Compound, Space group, System, Method, Computed band gap Eg [eV], lab value
trigonal Te, P3121, -, GW (G0W0@PBE), 0.47, band gap = 0.33 eV
TaNbV2O10, Amm2, +1% biaxial strain in the (001) plane, PBE, 1.56, -